DFT results

## GaAlPSb in Pm, Zn substituting for Al (site 1 of 3), 1 in 12
HSE06 results
computed widest gap near the Fermi level: 0.553 eV
computed gap between filled and empty levels: 0.000 eV

## LiLa2FeO6 in R-3, Ge substituting for O, 1 in 24
HSE06 results
remark: not the ground state; doubtful: two programs disagree under PBEsol
computed widest gap near the Fermi level: 1.624 eV

## H2CuSeO5 in P-1, neutral H vacancy (site 2 of 2), 36-atom cell
PBEsol results
remark: doubtful
computed widest gap near the Fermi level: 1.202 eV
computed gap between filled and empty levels: 0.324 eV

## Cs2Pt3Te4 in Fmmm
HSE06 results
computed widest gap near the Fermi level: 1.841 eV
computed gap between filled and empty levels: 1.841 eV

## Cd5ZnS5Te in P3m1, neutral Cd vacancy (site 5 of 5), 36-atom cell
r2SCAN results
remark: doubtful
computed widest gap near the Fermi level: 0.594 eV

## ordered Sn0.0625Si0.4375Ge0.5 in Amm2
RS-DDH results
computed widest gap near the Fermi level: 0.836 eV
computed gap between filled and empty levels: 0.836 eV

## FeAl2 in Fddd
B1WC results
computed widest gap near the Fermi level: 1.040 eV
computed gap between filled and empty levels: 1.040 eV

## In7P6As in C2
HSE06 results
computed widest gap near the Fermi level: 1.213 eV
computed gap between filled and empty levels: 1.213 eV

## Ag3SO4F in P-43m, sodium replacing silver, 1 in every 12 substituted
r²SCAN0 results
computed widest gap near the Fermi level: 3.770 eV
computed gap between filled and empty levels: 3.770 eV

## Si5C3 in I-42m
HSE06 results
computed widest gap near the Fermi level: 0.865 eV
computed gap between filled and empty levels: 0.865 eV

## Mg2ZnO3 in Cmmm, gold replacing magnesium (site 1 of 3), 1 in every 16 substituted
WC results
remark: doubtful
computed widest gap near the Fermi level: 0.755 eV

## VOF2 in Cc, iron replacing vanadium, 1 in every 8 substituted
HSE06 results
remark: doubtful
computed widest gap near the Fermi level: 2.080 eV

## LaBS3 in C2/m, aluminum replacing boron, 1 in every 8 substituted
revM11 results
computed widest gap near the Fermi level: 8.114 eV
computed gap between filled and empty levels: 8.114 eV
observed: undoped LaBS3 (Pna21): band gap 2.9 eV (powder, diffuse reflectance)

## chalcopyrite CuGaS2 in I-42d, tellurium replacing sulfur, 1 in every 16 substituted
PBEsol results
computed widest gap near the Fermi level: 0.726 eV
computed gap between filled and empty levels: 0.726 eV
observed: undoped CuGaS2 (I-42d): band gap 2.43 eV

## NaGaBr4 in Pnma, neutral vacancy on the bromine sublattice (site 2 of 3), 24 atoms per supercell
HSE06 results
computed widest gap near the Fermi level: 1.730 eV
computed gap between filled and empty levels: 1.668 eV
net spin moment of the cell: 1 μB
largest spin moment on one atom: 0.277 μB

## KZrSe2F in P21/m, sulfur replacing selenium (5-fold site), 1 in every 16 substituted
r²SCAN+SOC results
computed widest gap near the Fermi level: 1.488 eV
computed gap between filled and empty levels: 1.488 eV